Simulation summary

crystal  space group  case  experiment  theory  remark  result
ordered Cd0.6Hg0.4Te  Cm  -  -  HSE12  -  calculated largest energy gap near the Fermi level 1.055 eV; calculated gap between the highest occupied and lowest unoccupied levels 1.055 eV
SrTi2O5  C2  neutral Ti-site vacancy (site 1 of 3), supercell of 48 atoms  -  hybrid DFT (HSE06)  -  calculated largest energy gap near the Fermi level 2.847 eV; calculated gap between the highest occupied and lowest unoccupied levels 2.847 eV; total spin moment per cell 2 μB; largest atomic spin magnetic moment 0.643 μB
MgCd2Sn3O6  P1  N at the O position (next to 2 Cd and 2 Sn), 1 in every 12 substituted  -  TPSSh  doubtful: the moment doesn't fit the electron count, so bands are partly filled on this k-mesh  calculated largest energy gap near the Fermi level 1.432 eV; calculated gap between the highest occupied and lowest unoccupied levels 0.000 eV; total spin moment per cell 0.750 μB; largest atomic spin magnetic moment 0.247 μB
HfV2MoO10  Pmn21  -  -  PBEsol+U  -  calculated largest energy gap near the Fermi level 2.030 eV; calculated gap between the highest occupied and lowest unoccupied levels 2.030 eV
scheelite ScVO4  -  La at the vanadium position, 1 in every 8 substituted  undoped ScVO4 (I41/amd): optical gap 3.49 eV (77 K, lowest band of the luminescence excitation spectrum)  PBE0  -  calculated largest energy gap near the Fermi level 2.716 eV; total spin moment per cell 2 μB; largest atomic spin magnetic moment 0.367 μB
CaRuO4  I41/amd  Ir substituting for Ru, 1 in 8  -  RS-DDH  -  calculated largest energy gap near the Fermi level 2.208 eV; calculated gap between the highest occupied and lowest unoccupied levels 2.208 eV; total spin moment per cell 1 μB; largest atomic spin magnetic moment 0.910 μB
RbSO4F  P-1  -  -  PBE0  -  calculated largest energy gap near the Fermi level 6.614 eV; calculated gap between the highest occupied and lowest unoccupied levels 6.614 eV
Mg3Cd2ZnSe6  P3m1  neutral Mg-site vacancy (site 1 of 3), supercell of 48 atoms  -  DD-RSH-CAM  -  calculated largest energy gap near the Fermi level 1.832 eV; calculated gap between the highest occupied and lowest unoccupied levels 0.420 eV; total spin moment per cell 2 μB; largest atomic spin magnetic moment 0.350 μB